Calculations on Al$_{2}$BaS$_{2}$Se$_{2}$ (No. 66) with DFT-r2SCAN (remark: without LO-TO splitting) yield a highest zone-center phonon of 483 cm-1. Calculations on NaLi3B2F10 (C2/m) with DFT-HSE06 (remark: without LO-TO splitting) yield a highest zone-center phonon of 1114 cm-1. Calculations on K$_{6}$H$_{4}$IBr (No. 12) with DFT-r2SCAN (remark: without LO-TO splitting) yield a highest zone-center phonon of 697 cm-1. With rVV10, we obtain for Zn$_{6}$Te$_{5}$S (No. 8) (+2% (001) biaxial strain, out-of-plane dimension fixed) (remark: without LO-TO splitting) a highest zone-center phonon of 238 cm-1. With DFT-HSE06, we obtain for SnGe$_{2}$C (No. 160) (remark: without LO-TO splitting) a highest zone-center phonon of 619 cm-1. With PET-MAD-S 1.6 (machine-learned potential), we obtain for AgBS$_{2}$ (No. 12) (in the AgBSe$_{2}$ lattice) (remark: without LO-TO splitting) a highest zone-center phonon of 735 cm-1. Calculations on Cd3Hg3S2Se4 (P3m1) with DFT-PBEsol (remark: without LO-TO splitting) yield a highest zone-center phonon of 276 cm-1. With DFT-PBEsol, we obtain for Ti3Co2Ag3 (P-62m) (on the lattice of Ti3Co2Cu3) (remark: without LO-TO splitting) a highest zone-center phonon of 302 cm-1. Calculations on InSc$_{2}$N$_{3}$ (No. 164) with PET-OMAD-S (machine-learned potential) (remark: without LO-TO splitting) yield a highest zone-center phonon of 617 cm-1. With DFT-r2SCAN, we obtain for TaKF$_{6}$ (No. 148) (in the TlTaF$_{6}$ lattice) (remark: without LO-TO splitting) a highest zone-center phonon of 679 cm-1. With DFT-r2SCAN, we obtain for AuCa$_{2}$O$_{2}$Br (No. 166) ((0001)-plane biaxial strain: -1.5%) (remark: without LO-TO splitting) a highest zone-center phonon of 606 cm-1. Calculations on PbSn$_{4}$GeSi$_{2}$ (No. 8) ((001)-plane biaxial strain: +1.5%) with DFT-r2SCAN (remark: without LO-TO splitting) yield a highest zone-center phonon of 354 cm-1. Calculations on Ga$_{2}$NbTiAs$_{2}$ (No. 99) (in the TiNbSi$_{2}$As$_{2}$ lattice) with DFT-PBEsol (remark: without LO-TO splitting) yield a highest zone-center phonon of 310 cm-1. Calculations on AlAuO$_{2}$ (No. 33) with DFT-r2SCAN (remark: without LO-TO splitting) yield a highest zone-center phonon of 843 cm-1. With DFT-r2SCAN, we obtain for Zn$_{3}$BeTe$_{4}$ (No. 215) ((001)-plane biaxial strain: -1.5%) (remark: without LO-TO splitting) a highest zone-center phonon of 422 cm-1. Calculations on BiSeCl (R3m) with rev-vdW-DF2 (remark: without LO-TO splitting) yield a highest zone-center phonon of 189 cm-1. With HSE12s, we obtain for TiTaGe (No. 139) (remark: without LO-TO splitting) a highest zone-center phonon of 416 cm-1. With DFT-PBEsol, we obtain for Al$_{4}$YSr (No. 119) (remark: without LO-TO splitting) a highest zone-center phonon of 402 cm-1. Calculations on Cu2ZnTiS2Se2 (Fmm2) with DFT (LDA) (remark: without LO-TO splitting) yield a highest zone-center phonon of 422 cm-1. With DFT-PBEsol, we obtain for SnGe$_{2}$Si$_{5}$ (No. 25) ((100)-plane biaxial strain: -1.2%) (remark: without LO-TO splitting) a highest zone-center phonon of 473 cm-1. Calculations on BiSnHgP (No. 24) (in the HgSnBiAs lattice) with PET-OMat-S (machine-learned potential) (remark: without LO-TO splitting) yield a highest zone-center phonon of 251 cm-1. With PET-OMAD-S+D3(BJ) (machine-learned potential), we obtain for HfAuAgLi$_{2}$S$_{4}$ (No. 23) (remark: without LO-TO splitting) a highest zone-center phonon of 467 cm-1. With SevenNet-l3i5 (machine-learned potential), we obtain for ZnHgPb$_{4}$Te$_{6}$ (No. 156) (remark: without LO-TO splitting) a highest zone-center phonon of 148 cm-1. Calculations on Ga$_{2}$Sr$_{3}$S$_{6}$ (No. 139) with DFT-r2SCAN (remark: without LO-TO splitting) yield a highest zone-center phonon of 409 cm-1. With DFT-PBEsol, we obtain for GaCsTe$_{2}$ (No. 15) (remark: without LO-TO splitting) a highest zone-center phonon of 228 cm-1. With HSE06+D3(BJ), we obtain for HfNbS$_{4}$ (No. 187) (remark: without LO-TO splitting) a highest zone-center phonon of 405 cm-1. With MACE-MPA-0 (machine-learned potential), we obtain for Ga$_{3}$PdBa (No. 107) (remark: without LO-TO splitting) a highest zone-center phonon of 153 cm-1. With DFT-PBEsol, we obtain for Al$_{2}$In$_{4}$PSb$_{5}$ (No. 156) ((0001)-plane biaxial strain: +3%) (remark: without LO-TO splitting) a highest zone-center phonon of 312 cm-1. Calculations on PbPdPt (No. 12) with DFT-HSE06 (remark: without LO-TO splitting) yield a highest zone-center phonon of 148 cm-1. Calculations on BiAg$_{3}$S$_{2}$Te$_{2}$ (No. 5) with DFT-r2SCAN (remark: without LO-TO splitting) yield a highest zone-center phonon of 240 cm-1. With PET-OMat-S (machine-learned potential), we obtain for lonsdaleite Si ((0001)-plane biaxial strain: -0.75%) (remark: without LO-TO splitting) a highest zone-center phonon of 511 cm-1. Experiment gives unstrained Si (4-layer polytype, P63/mmc) a highest zone-centre phonon of 516 cm⁻¹ (powder, Raman at room temperature). With PET-OMat-S (machine-learned potential), we obtain for Co$_{3}$IrRu$_{2}$Ta$_{2}$ (No. 12) (remark: without LO-TO splitting) a highest zone-center phonon of 261 cm-1.